{"compound": "tolbachite (copper(II) chloride)", "space_group": "C2/m", "method": "PBEsol", "largest atomic spin magnetic moment [Bohr magnetons]": 0.493, "measured": "ordered moment = 0.5 μB (monoclinic layered, for Cu, 2 K, neutron powder diffraction)"}
{"compound": "manganese chloride (MnCl₂)", "space_group": "C2/m", "system": "(001) plane strained biaxially by -3%, remaining dimensions unchanged", "method": "LDA", "largest atomic spin magnetic moment [Bohr magnetons]": 4.655, "elastic strain energy [meV atom⁻¹]": 11.65, "mean in-plane stress σ∥ (positive = tensile) [GPa]": -3.225}